First-principles data

formula & symmetry & case & method & result & experimental value \\
\hline
monoclinic FeBaSi & P2_1/m & - & r²SCAN & density 4.42 g/cm³; energy above competing phases 123 meV/atom; cohesive energy 4.03 eV/atom; states at Fermi level 0.60 per eV per atom & - \\
tetragonal CuCs5O3 & P4/mmm & - & GGA-PBE & share of O p in the valence edge 51 %; share of Cu d in the valence edge 43 % & - \\
tetragonal FeCuRb2Cl6 & I4/mmm & - & HSE & formation energy -1.43 eV/atom & - \\
hexagonal Nb2Li3B6 & P-6m2 & - & r²SCAN & shear modulus 52 GPa; Young's modulus 125 GPa & - \\
rhombohedral Co17Zr2 & R-3m & - & GGA-PBE & largest atomic moment 1.66 μB; magnetisation 1.21 T; size of the spin polarisation at Fermi level 68 %; lead of parallel spins over the best other order 177 meV per magnetic atom & - \\
CePt4Al4 & I4/mmm & compare: elements & GGA-PBEsol & volume in PBEsol 16.82 Å³ per atom; formation energy in PBEsol -0.988 eV per atom; largest moment on an atom in PBEsol 0.00 μB & - \\
K2PtSe6 & C2/c & no spin & r2SCAN+rVV10 & formation energy -0.59 eV/atom & - \\
ZnSbO2F & P21 & - & HSE06+D3 & calculated least direct gap 4.29 eV; density 5.15 g/cm³; energy above competing phases 73 meV/atom & - \\
cubic Be16Ni7Zr6 & Fm-3m & - & r²SCAN & magnetic moment 0.00 μB/atom & - \\
monoclinic NaSbTeSe & Cc & - & HSE06+D3 & formation energy -0.61 eV/atom & - \\
monoclinic TiBa2OF6 & Cc & - & HSE & calculated band gap 6.01 eV & - \\
NaAl(CO3)2 & P-31c & - & r²SCAN & calculated band gap 5.44 eV & - \\
Lu5Re2O12 & C2/m & - & r²SCAN & density 10.08 g/cm³; energy above competing phases -26 meV/atom; cohesive energy 6.88 eV/atom & - \\
monoclinic Fe6Sr5O8N4 & C2 & - & r²SCAN & formation energy -1.64 eV/atom & - \\
monoclinic Hf6MgSc2 & C2/m & - & r²SCAN & density 9.70 g/cm³; energy above competing phases 45 meV/atom; cohesive energy 5.29 eV/atom; states at Fermi level 0.76 per eV per atom & - \\
orthorhombic nitrosyl bromide & Pnma & - & an optimally tuned hybrid (PBE-based, with a spin-orbit correction) & calculated excess of the least direct gap over the band gap, by the optimally tuned hybrid 0.00 eV & - \\
orthorhombic OsTh2Si3 & Fmmm & - & r²SCAN & formation energy -0.80 eV/atom & - \\
tetragonal AlOHF2 & I4_1/amd & - & HSE & calculated band gap 7.53 eV & - \\
rock-salt ZrC & Fm-3m & - & derived from r2SCAN and from the RPA on formation and cohesion (on PBE's orbitals) & correction by the RPA to the formation energy -0.01 eV per atom & - \\
hexagonal BiAuLa & P6_3/mmc & non-spin-polarized & GGA-PBE & density 10.42 g/cm³; cohesive energy 4.11 eV/atom; states at Fermi level 0.06 per eV per atom & - \\
Tl2CdGeS4 & I-42m & - & HSE & calculated least direct gap 1.47 eV & - \\
tetragonal Fe5Li2S8 & I-4m2 & - & r²SCAN & density 3.03 g/cm³; energy above competing phases 135 meV/atom; cohesive energy 3.95 eV/atom & - \\
orthorhombic AlSi2N3H2 & Cmc2_1 & - & GGA-PBE & calculated least direct gap 4.61 eV & - \\
KVBr3 & Pnma & - & r²SCAN & formation energy -1.58 eV/atom & - \\
orthorhombic BeLiP & Pnma & - & LAK & volume 12.5 Å³/atom & BeLiP (P4/nmm): volume 13.15 Å³/atom (diffraction) \\
cubic OsCrPb2O6 & Fm-3m & - & r²SCAN & largest atomic moment 2.26 μB; magnetisation 0.00 T; lead of parallel spins over the best other order -266 meV per magnetic atom & - \\
KAgTe & P4/nmm & temperature: 300, doping: 20 & a constant relaxation time in r2SCAN with spin-orbit coupling & Seebeck coefficient with 10²⁰ electrons per cm³ at 300 K from the bands alone -29 μV/K; Seebeck coefficient with 10²⁰ holes per cm³ at 300 K from the bands alone 114 μV/K & - \\
SrCrO2 & P4/mmm & - & HSE & volume 13.6 Å³/atom & - \\
Ca2La2S5 & C2/m & - & GGA-PBE & formation energy -2.10 eV/atom & - \\
tetragonal Fe4MgKAs4 & P4/mmm & - & r²SCAN & largest atomic moment 2.60 μB; magnetisation 0.00 T; size of the spin polarisation at Fermi level 0.0 %; lead of parallel spins over the best other order -82 meV per magnetic atom & - \\
tetragonal Al3CuLa & I4mm & - & GGA-PBE & formation energy -0.48 eV/atom & - \\
cubic Zr3H4 & Fd-3m & - & r²SCAN & magnetic moment 0.00 μB/atom & - \\